DFT results

According to PBE, trigonal Te (P3121) has a wavenumber of the lowest-lying optical phonon at the Brillouin zone centre (negative if imaginary) of 81.45 1/cm.

At the rev-vdW-DF2 level, CGe2Sn3 (P3m1) (ε_biax = -3.6% in the (0001) plane) shows a strain perpendicular to the (0001) plane of 1.247 %.

According to PBE, P3Sr4 (I-43d) has a wavenumber of the lowest-lying optical phonon at the Brillouin zone centre (negative if imaginary) of 62.17 1/cm.

At the PBE level, GePb3 (P-4m2) shows a unit-cell edge length a of 4.740 Å, a density of 7.477 g/cc, an average distance from each atom to its closest neighbor of 2.881 Å, a minimum distance from Ge to its nearest neighbors of 2.833 Å and a distance from Ge to its farthest first-shell neighbor of 2.833 Å.

According to r2SCAN, anatase titania (ε_biax = +2% in the (001) plane) has a volume per atom of 11.6 Å^3/atom. In the lab, unstrained TiO2 (I41/amd) shows a volume of 12.01 Å³/atom (diffraction).

According to PBEsol, KPt2S3 (R-3m) (remark: doubtful) has a direction-averaged optical dielectric constant of 8.476 and a long-wavelength index of refraction (isotropic average) of 2.911.

At the r2SCAN level, As4CdIn4S (R3m) (ε_biax = +0.5% in the (10-10) plane) (remark: doubtful: the gap is so narrow that the bands may be crossed or inverted) shows a theoretical bandgap energy of 0.07 eV.

At the MACE-MPA-0 (machine-learned potential) level, As3GaIn2 (I-4m2) shows a volume per atom of 27.8 Å^3/atom.

According to PBEsol, ordered Cd0.1Zn0.9 (Amm2) has a volume per atom of 14.7 Å^3/atom.

According to r²SCAN+rVV10, gray selenium (Se) (ε_biax = -1.2% in the (0001) plane) has an elastic strain energy of 0.532 meV atom⁻¹ and an average in-plane stress (tensile positive) of -0.277 GPa.

At the MACE-MPA-0 (machine-learned potential) level, Hf2O7SSi2 (Cm) shows a formation energy of -2.95 eV/atom.

According to revPBE, Al2O6SiSn (P-6m2) (under 3 GPa pressure) has a volume per atom of 11.6 Å^3/atom.